DFT results

formula	symmetry	system	functional	remark	result	measured
trigonal HfMg₂Si₂Zr	P-3m1, trigonal	-	LAK	doubtful: it includes the strain energy of another functional's geometry	formation enthalpy -0.2 eV atom⁻¹	-
LaLuO3	P3m1	+2.4% biaxial strain in the (0001) plane, other dimensions held	PBE	-	computed band-gap energy 4.1 eV	LaLuO3 (Pnma): optical gap = 5.6 eV (at an unstated temperature, on a single crystal)
TiGeO4	P-421m	-	PBE	-	electron effective mass m* 1.45 m0	-
SnSi2Ge3	I-4m2	-	PBEsol	-	unit-cell parameter a 4.044 Å; lattice parameter c 17.20 Å; crystallographic density Dx 4.637 g cm⁻³; average nearest-neighbor distance 2.450 Å; distance from germanium to the closest atom in its first coordination shell 2.420 Å; maximum distance from Ge to its first-shell neighbors 2.591 Å	-
cubic PtSi (platinum monosilicide)	P2₁3, cubic	-	PBEsol	-	average DOS within approximately ±0.2 eV of the Fermi level 0.235 states/eV per atom	-
NiAs-type PtSb	P6₃/mmc, hexagonal	-	PBE	-	average DOS within approximately ±0.2 eV of the Fermi level 0.445 states/eV per atom; Fermi velocity averaged over the Fermi surface 7.986 10⁵ m/s	-
rhombohedral As₃Cd₆P	R-3m, rhombohedral	-	PBEsol	-	volume 25 A^3/atom	-
wurtzite gallium mononitride	-	-	PBE+D3(BJ)	-	volume 12 A^3/atom	volume = 11.52 Å³/atom (diffraction)
CuBiOTe	P4/nmm	+2% biaxial strain in the (100) plane	r2SCAN	-	energy relative to the unstrained structure 5.855 meV/atom; average in-plane stress (σxx + σyy)/2 (tensile > 0) 2.479 GPa	-
La2GaInO6	R-3	-	TPSS	doubtful	mh* (harmonic average over directions) 1.380 m0	-
tetragonal Ga₂NP	P-4m2, tetragonal	at 8 GPa	PBE	-	lowest zone-center optical phonon frequency (negative if imaginary) 124.6 cm-1	-
Sr2MnSn2O7	P-421m	-	PBE+U	-	volume 18 A^3/atom	-
dhcp aluminium	-	-	MACE-MPA-0 (machine-learned potential)	-	volume 16 A^3/atom	Al (Fm-3m): volume = 16.60 Å³/atom (diffraction)
Pt8GeSi7	Pm	-2.25% biaxial strain in the (010) plane	PBEsol	-	computed band-gap energy 0.0 eV	-
monoclinic SSe₃Ta₂	Cm, monoclinic	-	PBE+D3(BJ)	-	crystallographic density Dx 8.450 g cm⁻³; average nearest-neighbor distance 2.523 Å; unit-cell parameter a 11.78 Å; unit-cell edge length b 6.774 Å; lattice parameter c 7.338 Å; cell angle beta (conventional cell) 122.1 °	-
cubic CdGa₄MgO₈	F-43m, cubic	+2% [110] uniaxial strain	PBEsol	-	computed band-gap energy 2.2 eV	-